hybrid DFT (HSE06) predicts that As substituting for Se in CdZn3S3Se (space group Pmm2) (1 in 4) has a calculated largest spacing between adjacent energy levels near the Fermi level of 1.874 eV and a calculated energy of the lowest unoccupied state relative to the highest occupied state of 0.000 eV.
hybrid DFT (HSE06) predicts that a Sc-for-Mg substitution in pyrite-type MgO2 (1 of 16 replaced) has a calculated largest spacing between adjacent energy levels near the Fermi level of 4.658 eV, a calculated energy of the lowest unoccupied state relative to the highest occupied state of 0.000 eV, a total spin magnetic moment of the cell of 1 μ_B and a largest atomic spin magnetic moment of 0.146 μ_B. In the lab, MgO2 (Pa-3) shows an optical gap of 4.41 eV (nanostructure, UV-Vis absorption).
DFT (LDA) gives a Br-for-Se substitution (6-fold site) in Sb2Se2Te (space group No. 160) (1 of 14 replaced) (remark: doubtful: the k-points may have missed a band edge, or a crossing of bands) a calculated largest spacing between adjacent energy levels near the Fermi level of 0.476 eV.
DFT (PBEsol) gives Ge substituting for Bi in Na2TaBiO6 (space group R3) (1 in 4) a calculated largest spacing between adjacent energy levels near the Fermi level of 0.948 eV and a calculated energy of the lowest unoccupied state relative to the highest occupied state of 0.000 eV.
hybrid DFT (HSE06) predicts that MgGeO3 ilmenite has a calculated largest spacing between adjacent energy levels near the Fermi level of 6.016 eV and a calculated energy of the lowest unoccupied state relative to the highest occupied state of 6.016 eV. Experiment gives MgGeO3 (Pbca) an optical gap of 5.68 eV (polycrystal, 295 K, diffuse reflectance).
DFT (PBEsol) gives MgCd2Zn3Se6 (space group Cm) a calculated largest spacing between adjacent energy levels near the Fermi level of 1.042 eV and a calculated energy of the lowest unoccupied state relative to the highest occupied state of 1.042 eV.
DD-RSH-CAM predicts that a N-for-O substitution (next to 1 W) in MoWBa2O8 (space group No. 82) (1 of 16 replaced) (remark: doubtful) has a calculated largest spacing between adjacent energy levels near the Fermi level of 4.119 eV.
DD-RSH-CAM predicts that the neutral H self-interstitial in AgCN4H4 (space group No. 2) (40-atom simulation cell) has a calculated largest spacing between adjacent energy levels near the Fermi level of 4.451 eV, a calculated energy of the lowest unoccupied state relative to the highest occupied state of 4.451 eV and a total spin magnetic moment of the cell of 1 μ_B.